Q: What does r2SCAN give for Lu₂Os₂O₇ pyrochlore (remark: doubtful: two programs disagree under PBEsol)?
A: The formation energy is -2.32 eV per atom.

Task: estimate the PBEsol+DMFT result for FePt₆Ni in P4/mmm (under biaxial strain of +4.5% in the (001) plane).
Answer: largest lasting moment of a d shell in the paramagnet 2.801 μB and largest instantaneous moment of a d shell 2.959 μB

Task: estimate the revTPSS result for CoRhCl6 in R-3 (at 6 GPa).
Answer: net magnetic moment 0.34 μB per atom

Task: estimate the r2SCAN+SOC result for Zn₂In₂GaGe in P1̄ (P1̄ atomic arrangement with 67% mixed pairs) (remark: doubtful: it includes the strain energy of another functional's geometry).
Answer: formation energy 0.11 eV per atom

Task: estimate the r2SCAN result for WFeIr2 in P4/mmm (on the lattice of NbFeIr2) (remark: doubtful).
Answer: shear modulus (Hill average) 148.2 GPa, Young's modulus (Hill average) 374.3 GPa, elastic constant C11 382.3 GPa, elastic constant C12 182.1 GPa, elastic constant C13 195.6 GPa and elastic constant C33 471.1 GPa

Task: estimate the r2SCAN+D3(BJ) result for C₆H₄BrNO in P2₁/c (at a pressure of 2 GPa).
Answer: theoretical smallest direct gap 2.858 eV

Task: estimate the PBEsol result for PbZnSe2 in I-42d.
Answer: volume 25.6 Å³ per atom

Task: estimate the PBEsol result for Zr₃ReAl₃Si₂ in P6̄2m (ε_[0001] = +1%, uniaxial).
Answer: volume 17.0 Å³ per atom

Task: estimate the MACE-MPA-0 (machine-learned potential) result for Co5Al4Ge in P4/mmm.
Answer: bulk modulus 192 GPa

Task: estimate the r2SCAN+rVV10 result for Fr₂HfF₆ in P3̄m1.
Answer: theoretical band gap 7.56 eV

Task: estimate the vdW-DF3-opt1 result for VGe₂ in I4/mmm.
Answer: elastic Debye temperature 512.0 K

Task: estimate the r2SCAN result for Pb₂Cd₃S₃Se₂ in R3m.
Answer: mean electron effective mass 0.68 electron masses

Task: estimate the HSE06 result for LuGaF₆ in R3̄ (remark: doubtful).
Answer: hole mass (harmonic mean over directions) 5.392 m_e

Task: estimate the r2SCAN result for CaAgAuGeS₄ in C2.
Answer: theoretical band gap 0.97 eV

Task: estimate the r2SCAN+D3(BJ) result for Li in Im-3m.
Answer: density of states within about 0.2 eV of the Fermi level 0.433 states/eV per atom, mean Fermi velocity 9.299 10⁵ m/s, shear modulus (Hill average) 4.31 GPa, Young's modulus (Hill average) 11.74 GPa, elastic constant C11 14.97 GPa and elastic constant C12 13.51 GPa
When it is measured, the shear modulus is 4.4 GPa (Voigt-Reuss-Hill average of measured elastic constants), the Young's modulus is 11.5 GPa (bcc), the C11 is 13.5 GPa (cubic, single crystal, 298 K, adiabatic) and the C12 is 11 GPa (single crystal, 300 K, adiabatic).

Q: What does r2SCAN give for CoAu2SnIn in P3m1 (spins alternating (0001) planes)?
A: The density of states within about 0.4 eV of the Fermi level is 0.461 states/eV per atom and the largest spin moment on one atom is 1.667 μB.

Q: What does TPSS give for PtCoNi₆ in Pmm2?
A: The density of states within about 0.2 eV of the Fermi level is 1.427 states/eV per atom, the spin polarisation near the Fermi level is -75.00 % and the largest spin moment on one atom is 1.878 μB.

Task: estimate the PBEsol result for Na₄Cu₂PSb in Amm2.
Answer: lowest optical phonon at the zone centre (negative if imaginary) 80.49 cm⁻¹

Task: estimate the r2SCAN+rVV10 result for C₁₈H₁₀F₂N₂O₄ in P1̄ (at a pressure of 1 GPa).
Answer: theoretical band gap 0.00 eV

Task: estimate the HSE06 result for CdHgZn₂Te₄ in Pm (under biaxial strain of -2.4% in the (001) plane).
Answer: mean electron effective mass 0.10 electron masses

Task: estimate the r2SCAN result for Ca₂LuCo₇P₃ in I4̄m2 (remark: doubtful: the cell isn't fully relaxed).
Answer: formation energy -0.38 eV per atom

Task: estimate the r2SCAN result for MnZn₄Sn in R3m (using the MnCu₄Sn cell parameters).
Answer: net magnetic moment 0.00 μB per atom

Q: What does LDA give for C₅Cl₂BrI₂N in P2₁/c?
A: The mean electron effective mass is 0.90 electron masses.

Task: estimate the r2SCAN result for Li2PbGeS3Se in Cmm2 (Cm order with 44% unlike pairs).
Answer: hole mass (harmonic mean over directions) 0.602 m_e and energy relative to the Cm order with 50% unlike pairs 2.361 meV/atom

Q: What does SevenNet-0 (machine-learned potential) give for La2RhCuGe4 in Amm2 (remark: without LO-TO splitting)?
A: The highest zone-center phonon frequency is 227 cm⁻¹.

Q: What does PBEsol give for Mg₃CdPbSeTe₄ in Cm?
A: The shear modulus (Hill average) is 4.38 GPa, the Young's modulus (Hill average) is 12.62 GPa, the Poisson's ratio (Hill average) is 0.442, the longitudinal speed of sound in a polycrystal is 2.974 km/s and the transverse speed of sound in a polycrystal is 0.961 km/s.

Task: estimate the MACE-MPA-0 (machine-learned potential) result for Ta₄Ru₃ in P6/mmm.
Answer: formation energy -0.16 eV per atom

Task: estimate the HSE06+D3 result for C₁₀H₁₄O₄Pt in P1̄ ((001) in-plane biaxial strain of -2.4%, no out-of-plane cell relaxation).
Answer: theoretical band gap 3.58 eV

Q: What does HSE06 give for L12 TiPt₃ in Pm3̄m (ε_[110] = -2%, uniaxial)?
A: The theoretical band gap is 0.00 eV.

Q: What does CHGNet 0.3.0+D3(BJ) (machine-learned potential) give for PbZrO₃ in Amm2 (ε_[001] = +0.75%, uniaxial)?
A: The energy relative to the unstrained cell is 0.236 meV/atom and the uniaxial stress, positive in tension is 0.650 GPa.

Task: estimate the SevenNet-0 (machine-learned potential) result for BaSrAu₃Pb₄As in Pmm2.
Answer: formation energy -0.41 eV per atom

Q: What does r2SCAN give for Zr₂CuAsP in P3m1 (at a pressure of 7.5 GPa) (remark: doubtful: the cell may not be fully relaxed)?
A: The volume is 16.4 Å³ per atom.